PBEsol gives YCd (space group Pm-3m) a density of states within about 0.2 eV of the Fermi level of 1.151 states/eV per atom, a mean Fermi velocity of 3.028 10⁵ m/s, a shear modulus (Hill average) of 30.70 GPa, a Young's modulus (Hill average) of 79.47 GPa, an elastic constant C11 of 86.07 GPa and an elastic constant C12 of 53.62 GPa.
PBE predicts that ordered Nb0.5Ta0.5Mo (space group Fm-3m) has a density of states within about 0.2 eV of the Fermi level of 0.623 states/eV per atom.
Experimentally, Rb (Im-3m) at ambient pressure has a plasma energy of 3.65 eV (from optical plasma edge, core polarisation neglected). PBE gives Rb (rubidium) (space group Im-3m) (at 6 GPa) a density of states within about 0.2 eV of the Fermi level of 0.860 states/eV per atom, a mean Fermi velocity of 6.007 10⁵ m/s, a Drude plasma energy (mean over directions) of 4.327 eV and a resistivity times mean free path, ρλ (mean over directions) of 16.64 10⁻¹⁶ Ω m².
In experiments on unstrained Ti (P63/mmc), the plasma energy is 2.52 eV (Drude fit by eye to infrared optical constants). PBEsol gives omega-phase titanium (shear strain of +2.25% between the [11-20] and [0001] directions) a density of states within about 0.2 eV of the Fermi level of 0.965 states/eV per atom, a mean Fermi velocity of 2.275 10⁵ m/s, a Drude plasma energy (mean over directions) of 3.229 eV, a resistivity times mean free path, ρλ (mean over directions) of 13.95 10⁻¹⁶ Ω m², an energy relative to the unstrained cell of 1.457 meV/atom and a shear stress of 1.251 GPa.
PBEsol gives γ-molybdenum monocarbide (space group P-6m2) (+0.75% axial strain in the [11-20] direction) a density of states within about 0.2 eV of the Fermi level of 0.210 states/eV per atom, a mean Fermi velocity of 5.744 10⁵ m/s, a Drude plasma energy (mean over directions) of 4.267 eV, a resistivity times mean free path, ρλ (mean over directions) of 16.25 10⁻¹⁶ Ω m², an energy relative to the unstrained cell of 1.020 meV/atom and a uniaxial stress, positive in tension of 4.122 GPa.
PBEsol predicts that NiCuAl3 (space group P3m1) has a density of states within about 0.2 eV of the Fermi level of 0.198 states/eV per atom, a shear modulus (Hill average) of 87.68 GPa, a Young's modulus (Hill average) of 214.8 GPa, an elastic constant C11 of 238.2 GPa, an elastic constant C12 of 81.60 GPa and an elastic constant C13 of 59.50 GPa.
WC predicts that W3Ru (space group Pm-3m) has a density of states within about 0.2 eV of the Fermi level of 0.956 states/eV per atom and a mean Fermi velocity of 5.936 10⁵ m/s.
r2SCAN predicts that MoTiC2 (space group R-3m) has a density of states within about 0.2 eV of the Fermi level of 0.316 states/eV per atom and a mean Fermi velocity of 5.451 10⁵ m/s.
LDA gives BaAu5 (space group P6/mmm) a density of states within about 0.2 eV of the Fermi level of 0.401 states/eV per atom.
AM05 predicts that AlB2-type hafnium diboride has a density of states within about 0.2 eV of the Fermi level of 0.101 states/eV per atom.
In experiments on K (Im-3m), the plasma energy is 3.94 eV (from optical plasma edge, core polarisation neglected). WC gives K (space group Im-3m) a density of states within about 0.2 eV of the Fermi level of 0.735 states/eV per atom, a mean Fermi velocity of 8.367 10⁵ m/s, a Drude plasma energy (mean over directions) of 4.229 eV and a resistivity times mean free path, ρλ (mean over directions) of 21.75 10⁻¹⁶ Ω m².
BLYP+SOC gives TaWC (space group P3m1) a density of states within about 0.2 eV of the Fermi level of 0.368 states/eV per atom and a mean Fermi velocity of 5.926 10⁵ m/s.